According to DFT-PBE, perovskite KZnF₃ (Pm-3m) has a volume per atom of 14.0 Å^3/atom. Measurements on it find a volume of 13.29 Å³/atom (diffraction).

According to WC, AuGa2 (Fm-3m) has a lowest optical-branch frequency at the BZ center (negative for an imaginary mode) of 146.3 cm^-1.